Computed values

| formula | space group | system | theory | result | experiment |
|---|---|---|---|---|---|
| monoclinic Al2Ti2GeO9 | C2/m, monoclinic | - | DFT-HSE06 | lattice constant a 14.90 Å; lattice constant b 5.649 Å; lattice constant c 7.265 Å; β of the conventional cell 111.4 ° | - |
| tetragonal Sc2TiN3 | I4/mmm, tetragonal | B_N defect (next to 5 Sc and 1 Ti), 1/15 substitution | DFT-r2SCAN | lattice constant a 3.140 Å; lattice constant c 13.22 Å; mean distance from the doped site to its 6 nearest neighbours 2.248 Å; change in volume per atom 1.876 % | - |
| orthorhombic UMoC2 | Pnma, orthorhombic | - | DFT-r2SCAN | lattice constant a 5.627 Å; lattice constant b 3.218 Å; lattice constant c 11.04 Å | a = 5.625, b = 3.249, c = 10.98 Å (on the paper's own axes) |
| cubic FeRhPdZn | F-43m, cubic | Mn_Fe defect, 1/8 substitution | DFT-PBEsol | lattice constant a 5.976 Å; mean distance from the doped site to its 8 nearest neighbours 2.614 Å; change in volume per atom 0.290 % | - |
| tetragonal BeAg2SnTe4 | I-42m, tetragonal | - | DFT-r2SCAN | lattice constant a 6.091 Å; lattice constant c 13.09 Å | - |
| tetragonal MnRh4AuGa2 | P4/mmm, tetragonal | Hg_Ga defect (next to 4 Au and 8 Rh), 1/8 substitution | DFT-PBEsol | lattice constant a 4.015 Å; lattice constant c 6.937 Å; mean distance from the doped site to its 12 nearest neighbours 2.828 Å; change in volume per atom 1.126 % | - |
| rhombohedral BaRh2Zn | R-3m, rhombohedral | Ag_Rh defect, 6.25% Ag doping | DFT-r2SCAN | lattice constant a 4.460 Å; lattice constant c 16.50 Å; mean distance from the doped site to its 7 nearest neighbours 2.733 Å; change in volume per atom 0.717 % | - |
| tetragonal Ba2Au5As3 | P-4m2, tetragonal | - | DFT-r2SCAN | lattice constant a 5.005 Å; lattice constant c 9.626 Å | - |
| tetragonal La4PdAg3 | P4/mmm, tetragonal | Zn_Pd defect, 1/4 substitution | DFT-r2SCAN | lattice constant a 3.772 Å; lattice constant c 15.20 Å; mean distance from the doped site to its 8 nearest neighbours 3.250 Å; change in volume per atom 0.358 % | - |
| tetragonal BaAg6P2 | P4/mmm, tetragonal | - | DFT-r2SCAN | lattice constant a 4.306 Å; lattice constant c 9.823 Å | - |
| silicon diphosphide | - | Ge_P defect (site 2 of 4) in a sheet, 1/32 substitution | DFT-r2SCAN | lattice constant a 3.460 Å; lattice constant b 10.12 Å; height between the outermost atoms 5.567 Å; mean distance from the doped site to its 3 nearest neighbours 2.372 Å; change in area per atom -0.925 % | - |
| monoclinic Sr2IrAuIn4 | Pm, monoclinic | - | DFT-r2SCAN | lattice constant a 4.506 Å; lattice constant b 7.953 Å; lattice constant c 6.020 Å; density 8.494 g/cm³; mean distance to the nearest neighbour 2.876 Å; mean distance from Sr to its 13 nearest neighbours 3.483 Å | - |
| tetragonal MgLa2Ir3Ge4 | P-4m2, tetragonal | - | DFT-r2SCAN | lattice constant a 4.328 Å; lattice constant c 10.39 Å | - |
| monoclinic In7GaAsSb7 | Cm, monoclinic | - | DFT-PBEsol | lattice constant a 7.867 Å; lattice constant b 4.542 Å; lattice constant c 29.73 Å | - |
| YRh3B2 | P6/mmm | Ga substituting for B, 1 in 12 | DFT-r2SCAN | lattice constant a 5.392 Å; lattice constant c 3.187 Å; mean distance from the doped site to its 6 nearest neighbours 2.475 Å; change in volume per atom 2.217 % | - |
| tetragonal Ti2CoZn | P4/mmm, tetragonal | - | DFT-r2SCAN | lattice constant a 3.013 Å; lattice constant c 6.178 Å; density 6.516 g/cm³; mean distance to the nearest neighbour 2.601 Å; shortest distance between two atoms 2.569 Å | - |